{"compound": "Hf2PdSi2", "space_group": "Immm, #71", "system": "under 1.5 GPa pressure", "method": "PBEsol", "volume [Å³/atom]": 16.1}
{"compound": "SrCaO2", "space_group": "R-3m, #166", "system": "(11-20) in-plane biaxial strain of -4.5%, no out-of-plane cell relaxation", "method": "PET-OMat-S (machine-learned potential)", "energy relative to the unstrained cell [meV/atom]": 51.01, "mean in-plane stress, positive in tension [GPa]": -12.62}
{"compound": "Ge3Ga3Sb3SeS2", "space_group": "P31m, #157", "system": "uniaxial [11-20] strain of -2%", "method": "HISS", "calculated smallest direct gap [eV]": 0.918}
{"compound": "K2NaLiSSe", "space_group": "Pmm2", "system": "+0.5% biaxial strain in the (100) plane", "method": "HSE12s", "calculated band gap [eV]": 3.48}
{"compound": "TaNbTi2C3", "space_group": "R3m, #160", "method": "PBEsol", "volume [Å³/atom]": 11.7}
{"compound": "InAlSb2", "space_group": "P3m1, #156", "system": "(0001) in-plane biaxial strain of -1.5%", "method": "evGW0@r2SCAN", "calculated smallest direct gap [eV]": 1.274}
{"compound": "C6H4ClNO2", "space_group": "P1", "system": "at 1 GPa", "method": "r2SCANh", "calculated band gap [eV]": 3.98}
{"compound": "Ga2AlB2N5", "space_group": "Cm, #8", "method": "r²SCAN", "lowest optical phonon at the zone centre (negative if imaginary) [cm⁻¹]": 163.8}
{"compound": "MgHgZn2Te4", "space_group": "P-4m2", "method": "PBEsol", "volume [Å³/atom]": 30.8}
{"compound": "Ba2AlTaO6", "space_group": "Fm-3m, #225", "system": "under 2 GPa pressure", "method": "HSE06+BSE", "binding energy of the lowest direct exciton [eV]": 0.756, "refractive index at 589 nm with excitons": 2.203}
{"compound": "CuAu2Zn", "space_group": "P4mm, #99", "method": "r²SCAN", "formation energy [eV/atom]": -0.11}
{"compound": "MoNi2Ru", "space_group": "P4/mmm, #123", "method": "r²SCAN", "remark": "doubtful", "resistivity from phonons at 300 K (in the basal plane) [μΩ cm]": 23.34, "resistivity from phonons at 300 K (along c) [μΩ cm]": 32.09, "electron-phonon coupling constant λ": 0.883, "electrons' mean free path at 300 K [nm]": 2.392}
{"compound": "Hf2CuPdAl2", "space_group": "C2/m, #12", "method": "HSE06", "calculated band gap [eV]": 0.00}
{"compound": "AuCu2Zn", "space_group": "I4/mmm, #139", "method": "PET-OMAD-S (machine-learned potential)", "elastic constant C44 [GPa]": 49.37, "Poisson's ratio (Hill average)": 0.379, "longitudinal speed of sound in a polycrystal [km/s]": 3.944, "transverse speed of sound in a polycrystal [km/s]": 1.739, "elastic Debye temperature [K]": 246.7}
{"compound": "HfSn3Zr4O2", "space_group": "Fmmm, #69", "method": "mBEEF", "volume [Å³/atom]": 19.3}
{"compound": "TaTiMn4", "space_group": "F-43m, #216", "method": "PBEsol", "remark": "without LO-TO splitting", "highest zone-center phonon frequency [cm-1]": 375}
{"compound": "Ba3Se2Te", "space_group": "P-3m1, #164", "method": "PBEsol", "elastic constant C13 [GPa]": 28.19, "elastic constant C33 [GPa]": 55.70, "elastic constant C44 [GPa]": 30.02, "Poisson's ratio (Hill average)": 0.264, "longitudinal speed of sound in a polycrystal [km/s]": 3.555, "transverse speed of sound in a polycrystal [km/s]": 2.014}
{"compound": "MgGa2SiN4", "space_group": "I-42m", "method": "PBEsol", "remark": "without LO-TO splitting", "highest zone-center phonon frequency [cm-1]": 791}
{"compound": "AgInTe2O8", "space_group": "C2/m, #12", "method": "HSE06", "formation energy [eV/atom]": -0.81}
{"compound": "Sc2ZnGeN4", "space_group": "I-4, #82", "method": "PET-OMAD-S (machine-learned potential)", "formation energy [eV/atom]": -1.00}
{"compound": "hcp Ru", "system": "uniaxial [0001] strain of +3%", "method": "r²SCAN", "lowest optical phonon at the zone centre (negative if imaginary) [cm⁻¹]": 183.8}
{"compound": "AgZrZnSn", "space_group": "Pmmm, #47", "method": "PBEsol", "lowest optical phonon at the zone centre (negative if imaginary) [cm⁻¹]": 85.18, "electron-phonon coupling constant λ": 0.263, "electrons' mean free path at 300 K [nm]": 11.48}
{"compound": "MgTiIrTl", "space_group": "F-43m, #216", "method": "PBEsol", "elastic constant C44 [GPa]": 50.75, "Poisson's ratio (Hill average)": 0.437}
{"compound": "Sn3PO4F3", "space_group": "R3, #146", "method": "DD-r2SCANH", "calculated smallest direct gap [eV]": 6.190, "expt.": "band gap 4.31 eV (powder, 295 K, diffuse reflectance)"}
{"compound": "CsLi2ScBr6", "space_group": "R-3", "method": "optB88-vdW", "formation energy [eV/atom]": -2.20}
{"compound": "BaSrCu4O4", "space_group": "I-4m2, #119", "method": "HSE06", "calculated band gap [eV]": 2.94}
{"compound": "RbLaSeTe", "space_group": "R3m, #160", "method": "HSE06", "calculated smallest direct gap [eV]": 2.975, "hole mass (harmonic mean over directions) [m_e]": 0.544}
{"compound": "ZnGa2SiAs4", "space_group": "I-42m, #121", "system": "(100) in-plane biaxial strain of -2%", "method": "PET-OMAD-S (machine-learned potential)", "volume [Å³/atom]": 21.6}
{"compound": "KGaC", "space_group": "P63/mmc", "method": "r²SCAN", "lattice constant a [Å]": 3.472, "lattice constant c [Å]": 10.34, "density [g/cm³]": 3.716, "mean distance to the nearest neighbour [Å]": 2.427, "mean distance from Ga to its 3 nearest neighbours [Å]": 2.005}
{"compound": "GaAl5Sb5As", "space_group": "Cm, #8", "method": "optB88-vdW", "mean electron effective mass [m_e]": 0.08}
{"compound": "In3AlP2Sb2", "space_group": "P3m1", "method": "r²SCAN", "formation energy [eV/atom]": -0.27}
{"compound": "γ-GaSe", "space_group": "R3m, #160", "system": "uniaxial [11-20] strain of +0.8%", "method": "PET-MAD-S 1.6+D3(BJ) (machine-learned potential)", "remark": "without LO-TO splitting", "highest zone-center phonon frequency [cm-1]": 303, "expt.": "unstrained GaSe (γ, R3m): highest zone-centre phonon 307.4 cm⁻¹ (single crystal, 298 K, A1 mode, Raman scattering)"}